Calculated properties

Q: What does r2SCAN give for AuPt3Sb8 (space group #148)?
A: The mean atomic volume is 23.5 Å3/atom.

Q: What does r2SCAN give for CuNaBrI (space group #156)?
A: The mean atomic volume is 30.9 Å3/atom.

Experiment gives Al4SiC4 (P63mc) at ambient pressure a volume of 11.20 Å³/atom (298 K, diffraction).
Task: estimate the PBEsol result for Al4SiC4 (space group #186) (4.5 GPa).
Answer: mean atomic volume 11.0 Å3/atom

Q: What does MACE-MPA-0 (machine-learned potential) give for TiCsS2 (space group #160)?
A: The mean atomic volume is 24.1 Å3/atom.

Task: estimate the PBEsol result for Cd6SSe4Te (space group #156).
Answer: mean atomic volume 22.7 Å3/atom

Task: estimate the r2SCAN result for Zn2HgMgTe4 (space group #5).
Answer: mean atomic volume 31.4 Å3/atom

Task: estimate the r2SCAN result for CoTaTi (space group #69).
Answer: mean atomic volume 15.0 Å3/atom

Task: estimate the PBEsol result for MgZn2HgSTe3 (space group Pm).
Answer: mean atomic volume 28.4 Å3/atom

Task: estimate the HSE06 result for ZrMgLiNaSe4 (space group #10) (-1% strain applied along the [100] axis).
Answer: mean atomic volume 21.7 Å3/atom

Experimentally, unstrained ZnS (4-layer polytype, P63mc) has a volume of 19.81 Å³/atom (diffraction).
Q: What does PET-OMat-S (machine-learned potential) give for rock-salt ZnS (space group Fm-3m) (-2.4% biaxial strain in the (001) plane)?
A: The mean atomic volume is 16.2 Å3/atom.

Q: What does r2SCAN give for LuYSrF8 (space group #15)?
A: The mean atomic volume is 13.0 Å3/atom.

Q: What does PBEsol give for Ga3Mg3Si2SbO14 (space group #150)?
A: The mean atomic volume is 11.1 Å3/atom.

As measured, V2O5 (Pmmn) has a volume of 12.91 Å³/atom (diffraction).
Q: What does PBEsol give for V2O5 (space group #62)?
A: The mean atomic volume is 13.0 Å3/atom.

Task: estimate the LDA result for C5Br8F4N2O (space group #15).
Answer: mean atomic volume 18.3 Å3/atom

Task: estimate the MACE-MPA-0 (machine-learned potential) result for Ga2ZnCoSr (space group #123).
Answer: mean atomic volume 20.1 Å3/atom

Task: estimate the r²SCAN+rVV10 result for PtRbCsH4 (space group #119).
Answer: mean atomic volume 21.9 Å3/atom

Task: estimate the PET-MAD-S 1.6 (machine-learned potential) result for TaHf2VSi4 (space group #47) (12 GPa).
Answer: mean atomic volume 14.6 Å3/atom

Task: estimate the PBEsol result for Pt3Co3MoTi (space group #115).
Answer: mean atomic volume 13.2 Å3/atom

Q: What does PET-OMAD-S (machine-learned potential) give for RuPtCu2Al2 (space group Fmm2)?
A: The mean atomic volume is 13.7 Å3/atom.

Task: estimate the r2SCAN result for Au3Ag5 (space group #10).
Answer: mean atomic volume 17.4 Å3/atom

Task: estimate the PBEsol result for PtY2 (space group #62) ((100) in-plane biaxial strain of -2%).
Answer: mean atomic volume 23.8 Å3/atom

Q: What does LDA give for HgPb2S3 (space group #71)?
A: The mean atomic volume is 23.0 Å3/atom.

Task: estimate the SevenNet-0 (machine-learned potential) result for Cu7Ir (space group #187).
Answer: mean atomic volume 13.5 Å3/atom

Q: What does HSE06 give for ZnCd2O2Cl2 (space group #12)?
A: The mean atomic volume is 17.9 Å3/atom.